Computed values

| formula | space group | theory | formation energy [eV per atom] | measured |
|---|---|---|---|---|
| Zr2AlN | Pmmn | DFT (r2SCAN) | -1.2 | - |
| 2H-MoSe2 | #194 | DFT (r2SCAN) | -0.8 | formation enthalpy = -234.2 kJ/mol (powder, 298.15 K, fluorine-combustion calorimetry) |
| C3Bi2Se2 | C2/m | DFT (r2SCAN) | -0.1 | - |
| MgMnMo3O8 | #186 | r2SCAN+U | -2.1 | - |